{"compound": "tetragonal Ga4AlAs5", "space_group": "I-4, no. 82", "experimental value": "Al0.2Ga0.8As (alloy, F-43m): band gap = 1.76 eV (film, low temperature, -400 mV bias, photocurrent onset)", "method": "r2SCAN+D3(BJ)", "theoretical VBM–CBM gap [eV]": 1.3}
{"compound": "monoclinic Ga2AlN3", "space_group": "Cm, no. 8", "experimental value": "Ga2AlN3 (alloy, P63mc): band gap = 4.09 eV (film, photoluminescence peak)", "method": "HSE06@PBE", "theoretical VBM–CBM gap [eV]": 3.7}
{"compound": "monoclinic InGa4AlN6", "space_group": "Cm, no. 8", "system": "uniaxially strained by +1% along [100]", "method": "HSE06@PBE", "theoretical VBM–CBM gap [eV]": 2.9}
{"compound": "cubic LiH", "space_group": "Fm-3m, no. 225", "system": "uniaxially strained by +2% along [111]", "method": "TASK", "theoretical VBM–CBM gap [eV]": 5.4}